| Crystal | Symmetry | Case | Method | Volume per atom [A^3/atom] | measured |
|---|---|---|---|---|---|
| stannite Cu2HgGeS4 | #121 | -2.25% uniaxial strain along [110] | MACE-MPA-0 (machine-learned potential) | 20.4 | unstrained Cu2HgGeS4 (I-42m): volume = 19.84 Å³/atom (diffraction) |